Simulation summary

With DFT-HSE06, we obtain for BiScO$_{4}$ in Cmmm, no. 65 a calculated min. direct gap of 1.80 eV.
Calculations on CeHfO$_{4}$ in C2/c, no. 15 with DFT-HSE06 yield a calculated bandgap energy of 3.5 eV.
With r2SCAN+rVV10, we obtain for thortveitite-type zinc pyrovanadate a single-particle level of the hole polaron measured from the VBM of 1.55 eV and an E$_{ST}$ (hole) of 0.27 eV.
With DFT-r2SCAN, we obtain for AgGe$_{2}$As$_{3}$ in Cc, no. 9 a formation energy of 0.0 eV per atom.
Calculations on Rb$_{2}$TiSi$_{6}$O$_{15}$ in Cc, no. 9 with DFT-r2SCAN yield a mean atomic volume of 14 Å3/atom. When it is measured, the volume is 14.15 Å³/atom (diffraction).
With DFT-r2SCAN, we obtain for lithium monosilicide (LiSi) in I4$_{1}$/a, no. 88 a shear modulus G of 41 GPa and an elastic modulus (E) of 98 GPa.
With DFT-r2SCAN, we obtain for the (21$\bar{3}$1) Sc$_{3}$Ni$_{2}$ surface in R$\bar{3}$, no. 148 (no spin) a work function Φ of 3.6 eV.
With DFT-HSE06, we obtain for ordered CuGaTe$_{0.5}$Se$_{1.5}$ in C2, no. 5 a calculated bandgap energy of 1.3 eV.
Calculations on the (131) AgZr$_{15}$O$_{32}$ surface in P1, no. 1 with DFT-r2SCAN yield a specific surface energy of 1.1 J/m2.
Calculations on Cu8Zn7Mo12O48 in P1 with DFT-r2SCAN yield a theoretical density of 5.06 g/cc, a decomposition energy ΔE$_{d}$ (compound minus competing phases) of 10 meV per atom, a cohesive energy of the solid of 5.03 eV per atom and a total DOS at the Fermi energy of 0.14 per eV per atom.
With r2SCAN+rVV10, we obtain for Sc$_{5}$Co$_{4}$Ag in P4/mmm, no. 123 a theoretical density of 5.82 g/cc, a decomposition energy ΔE$_{d}$ (compound minus competing phases) of 2 meV per atom, a cohesive energy of the solid of 4.72 eV per atom and a total DOS at the Fermi energy of 0.36 per eV per atom.
With r2SCAN+rVV10, we obtain for the ($\bar{4}$11) CrIn$_{3}$Al$_{8}$Sb$_{12}$ surface in P1, no. 1 a specific surface energy of 0.7 J/m2.
With DFT-r2SCAN, we obtain for the (10$\bar{1}$0) SrNi$_{2}$Al$_{9}$ surface in P6/mmm, no. 191 (no spin) a specific surface energy of 1.1 J/m2.
With DFT-r2SCAN, we obtain for Ba$_{2}$Pt$_{5}$Ge$_{3}$ in Ibam, no. 72 a theoretical density of 11.62 g/cc, a decomposition energy ΔE$_{d}$ (compound minus competing phases) of 39 meV per atom, a cohesive energy of the solid of 5.18 eV per atom and a total DOS at the Fermi energy of 0.46 per eV per atom.
With DFT-r2SCAN, we obtain for the (10$\bar{1}$0) PrCrGe$_{3}$ surface in P6$_{3}$/mmc, no. 194 (remark: perhaps lowered by a distortion) a specific surface energy of 1.0 J/m2.
Calculations on a neutral vacancy on the selenium sublattice (V$_{Se}$) in BiScSe$_{3}$ in Pnma, no. 62 (Se-rich) with DFT-r2SCAN yield a formation energy of 1.9 eV.
With DFT-r2SCAN, we obtain for the (0001) La$_{2}$Pt$_{6}$Al surface in R$\bar{3}$m, no. 166 (remark: on (0001), S next to La and Pt, H to Pt) a r2SCAN dissociative adsorption energy of H$_{2}$S (adjacent fragments) of -2.55 eV.
Calculations on ScNbC$_{2}$ in R$\bar{3}$m, no. 166 with r2SCAN+rVV10 yield a total magnetic moment per atom of 0.0 μ_B/atom.
With DFT-r2SCAN, we obtain for a neutral vacancy on the oxygen sublattice (V$_{O}$) in InAlO$_{3}$ in P6$_{3}$/mmc, no. 194 a net moment change per monovacancy (ΔM$_{vac}$) of 0.00 Bohr magnetons.
With DFT-r2SCAN, we obtain for the (100) RbPt$_{5}$Ge$_{2}$ surface in Immm, no. 71 a work function Φ of 4.0 eV.
Calculations on Ag$_{18}$BiIn$_{8}$Al$_{9}$O$_{36}$ in P$\bar{3}$m1, no. 164 with r2SCANh yield a mean atomic volume of 13 Å3/atom.
With DFT-r2SCAN, we obtain for W$_{3}$Mo$_{4}$ in I4/mmm, no. 139 a total magnetic moment per atom of 0.0 μ_B/atom.
Calculations on Cs$_{2}$CaF$_{4}$ in I4/mmm, no. 139 with DFT-HSE06 yield a calculated min. direct gap of 8.47 eV.
Calculations on Cu2BeSnS4 in I-42m with DFT-r2SCAN yield a mean linear thermal expansion coefficient at 300 K within the full quasi-harmonic approximation (r2SCAN) of 10.0 ×10⁻⁶ K⁻¹ and a percentage of the positive CTE contribution offset by negative-Grüneisen modes at 300 K (r2SCAN) of 2 %.
Calculations on Mg$_{3}$Ir$_{5}$Si$_{2}$ in P4/mbm, no. 127 with DFT-r2SCAN yield a theoretical density of 12.11 g/cc, a decomposition energy ΔE$_{d}$ (compound minus competing phases) of 79 meV per atom, a cohesive energy of the solid of 5.55 eV per atom and a total DOS at the Fermi energy of 0.29 per eV per atom.
With DFT-r2SCAN, we obtain for Y$_{2}$Ni$_{21}$B$_{6}$ in Fm$\bar{3}$m, no. 225 (no spin) a theoretical density of 8.27 g/cc, a cohesive energy of the solid of 5.24 eV per atom and a total DOS at the Fermi energy of 0.543 per eV per atom.
With DFT-r2SCAN, we obtain for the (101) LiNiSnO$_{4}$ surface in Imma, no. 74 an ionization energy of 5.2 eV.
Calculations on CaMg3(CO3)4 in R32 with DFT-r2SCAN yield a total magnetic moment per atom of 0.0 μ_B/atom.
With r2SCAN+rVV10, we obtain for BiSb3Te3 in R3m a total magnetic moment per atom of 0.0 μ_B/atom.
Calculations on A15 Zr3Sn in Pm-3n with DFT-r2SCAN yield a mean atomic volume of 22 Å3/atom. Experimentally, it has a volume of 22.31 Å³/atom (diffraction).
Calculations on the (001) UTi$_{3}$Tc$_{4}$ surface in Pmmm, no. 47 with DFT-r2SCAN yield a specific surface energy of 2.2 J/m2.
With the study of doping limits (r2SCAN+rVV10, against HSE06's band edges), we obtain for InAsTe$_{3}$ in P2$_{1}$/m, no. 11 an n-type Fermi-level pinning position below the conduction band edge of -0.57 eV, a p-type pinning level E$_{pin}$ − E$_{VBM}$ of 0.21 eV and a larger of the n-type and p-type doping limits of 0.21 eV.